Formula & Symmetry & Case & Functional & Remark & Result & measured \\
\hline
LuOsH6 & R-3m & - & HSE06 hybrid DFT & - & density of states within about 0.2 eV of the Fermi level 0.039 states/eV per atom; spin polarisation near the Fermi level -55.43 % & - \\
Hg2SSe & I-42d & - & DFT-LDA & without LO-TO splitting & highest zone-center phonon frequency 275 cm-1 & - \\
IrGa2 & Immm & - & DFT (PBEsol) & - & volume 17 Å³/atom & IrGa2 (Cmcm): volume 15.32 Å³/atom (diffraction) \\
ZnCa2O3 & Cc & - & DFT (PBEsol) & doubtful & hole mass (harmonic mean over directions) 3.485 m_e & - \\
Ni2PtPd & P4/mmm & - & SevenNet-0 (machine-learned potential) & - & elastic constant C44 93.34 GPa; Poisson's ratio (Hill average) 0.371; longitudinal speed of sound in a polycrystal 4.667 km/s; transverse speed of sound in a polycrystal 2.116 km/s; elastic Debye temperature 299.3 K & - \\
TiTe & Pnma & - & HISS & - & volume 21 Å³/atom & TiTe (P63/mmc): volume 20.34 Å³/atom (diffraction) \\
AgRuTi4 & P4/mmm & - & PET-OMat-S (machine-learned potential) & - & formation energy -0.3 eV/atom & - \\
LiNbO3-type magnesium titanate & R3c & ε_biax = +2% in the (10-10) plane, all other strains zero & DFT (PBEsol) & - & energy relative to the unstrained cell 9.268 meV/atom; mean in-plane stress, positive in tension 6.929 GPa & - \\
ZnPt3CaSr & R3m & uniaxial strain ∥ [1-100]: -1.5% & r2SCAN meta-GGA & - & density of states within about 0.2 eV of the Fermi level 0.281 states/eV per atom; energy relative to the unstrained cell 2.277 meV/atom; uniaxial stress, positive in tension -2.541 GPa & - \\
Ti2Se3 & R-3c & -0.5% biaxial strain in the (0001) plane & LAK & - & density of states within about 0.2 eV of the Fermi level 0.578 states/eV per atom & - \\
SrCu2SiS4 & I-42m & - & mTASK & doubtful & mean electron effective mass 0.50 m_e & - \\
La2Ru3Mn & R-3m & - & r2SCAN meta-GGA & - & lowest optical phonon at the zone centre (negative if imaginary) 62.24 cm⁻¹ & - \\
CuCaAsN & P4/nmm & - & r²SCAN+SOC & - & density of states within about 0.2 eV of the Fermi level 0.192 states/eV per atom & - \\
VC2 & P6/mmm & on the lattice of VB2 & HSE12s & - & density of states within about 0.2 eV of the Fermi level 0.289 states/eV per atom; spin polarisation near the Fermi level 13.15 %; largest spin moment on one atom 1.801 μB & - \\
Cd2Ca3P4 & C2/m & - & r2SCAN meta-GGA & - & calculated band gap 0.0 eV & - \\
FeNaO6Cl & P312 & - & SCAN & doubtful: it includes the strain energy of another functional's geometry & formation energy -0.6 eV/atom & - \\
PbGe3Si & Imm2 & uniaxial strain ∥ [010]: -1.5% & mBEEF & - & density of states within about 0.2 eV of the Fermi level 0.068 states/eV per atom & - \\
IrTiGe & P-6m2 & uniaxial strain ∥ [0001]: +0.75% & v2-sregTM & - & density of states within about 0.2 eV of the Fermi level 0.706 states/eV per atom; mean Fermi velocity 3.988 10⁵ m/s & - \\
PdCs2S2 & Immm & - & DFT (PBEsol) & doubtful & mean electron effective mass 1.11 m_e & - \\
ordered Rb2Se0.5Te0.5 & R-3m & -1.2% equibiaxial strain in (11-20) & r2SCAN meta-GGA & - & static dielectric constant 6 & - \\
Cu4AuHf & F-43m & -1% equibiaxial strain in (001) & PET-OMat-S (machine-learned potential) & - & lowest optical phonon at the zone centre (negative if imaginary) 98.35 cm⁻¹ & - \\
ordered Ta5Si0.5Ge0.5 & C2/m & - & rev-vdW-DF2 & - & density of states within about 0.4 eV of the Fermi level 0.802 states/eV per atom & - \\
In4C3 & R-3m & - & DFT (PBEsol) & - & density of states within about 0.2 eV of the Fermi level 0.049 states/eV per atom; shear modulus (Hill average) 55.91 GPa; Young's modulus (Hill average) 142.9 GPa; elastic constant C11 200.2 GPa; elastic constant C12 92.83 GPa; elastic constant C13 55.72 GPa & - \\
Ga3Cu2La & P6/mmm & -1.6% equibiaxial strain in (10-10) & HSE06 hybrid DFT & - & calculated band gap 0.0 eV & - \\